Crystal, Space group, System, Theory, Remark, Computed Eg (direct) [eV], experimental value
NaYbSe2, "R-3m, rhombohedral", -, HSE06, 4f levels left out, 3.933, -
wurtzite CdS, P63mc, at 1 GPa, HSE06@PBE, -, 2.043, "CdS (wurtzite, P63mc) at ambient pressure: band gap = 2.5 eV"
Sn3GeO8, "C2/m, monoclinic", "(001) biaxial strain, ε = -1.5%", HSE06@PBE, -, 2.911, -
In3GaP4, "Cm, monoclinic", "+1% strain along the [001] axis, no transverse cell relaxation", HSE06@PBE, -, 1.237, "In0.75Ga0.25P (P63mc): band gap = 1.6 eV (nanostructure, 10 K, photoluminescence assigned to band-to-band emission)"